First-principles data

Cr2N in I41/amd
functional: DFT (r2SCAN)
atomic volume: 9.3 Å³ per atom
measured: Cr2N (P-31m): volume 9.97 Å³/atom (diffraction)

InGa2Al3As6 in P3m1, +1.6% uniaxial strain along [11-20], other dimensions held
functional: hybrid DFT (HSE06)
electron effective mass m*: 0.17 m_0

VFeGa in I4mm
functional: PET-OMat-S (machine-learned potential)
lowest ω_opt(Γ) (< 0 if imaginary): 196.0 1/cm

Cd5S2Se3 in I4/mmm, -3.6% uniaxial strain along [001]
functional: hybrid DFT (HSE06)
theoretical minimum direct band gap: 1.274 eV

HfIrIn5 in P4/mmm
functional: DFT (PBEsol)
bulk modulus B_0: 98 GPa

TmIn3 in Pm-3m
functional: PBEsol+SOC
near-Fermi-level density of states (DOS, window half-width ≈ 0.2 eV): 2.468 states/eV per atom
maximum local spin moment: 1.082 μB
maximum absolute local orbital moment: 2.011 μB

CdPb2ZnO4 in Imm2, at 7.5 GPa
functional: DFT (r2SCAN)
orientationally averaged effective hole mass (harmonic average): 0.612 m_0

Pt8Li in I4/mmm
functional: SOGGA
formation energy per atom: -0.15 eV atom⁻¹

Nb2Mn4GeSi in P4/mmm
functional: DFT (r2SCAN)
remark: doubtful: it relaxed to a cell whose proportions differ from the given one's by over 8%
polycrystalline shear wave velocity: 2.729 km s⁻¹
Debye temperature derived from elastic moduli: 366.4 K

Y3Sc2In2N7 in I4/mmm
functional: PET-OMat-S (machine-learned potential)
atomic volume: 13.4 Å³ per atom

HfTiAsSb in P3m1, P3m1 ordered phase, 38% dissimilar pairs
functional: r2SCAN-L
theoretical band gap: 0.00 eV

NbW2MoS8 in P3m1, uniaxial [1-100] strain of -2.4%
functional: GFN1-xTB (tight binding)
remark: doubtful: it relaxed to a cell whose proportions differ from the given one's by over 8%
atomic volume: 16.7 Å³ per atom

L1₂-ordered Pt3Ag, uniaxial [110] strain of -1%
functional: DFT (r2SCAN)
average band velocity magnitude at E_F: 4.342 10⁵ m/s
energy relative to the unstrained structure: 0.920 meV atom⁻¹
uniaxial stress (tension positive): -1.921 GPa

LaCrC2 in Amm2
functional: DFT (LDA)
atomic volume: 13.8 Å³ per atom

fluorite-type iron disilicide
functional: r2SCAN-L
atomic volume: 12.8 Å³ per atom
measured: FeSi2 (P4/mmm): volume 12.88 Å³/atom (diffraction)

LiAuBr2 in R-3m
functional: mBEEF
formation energy per atom: -0.98 eV atom⁻¹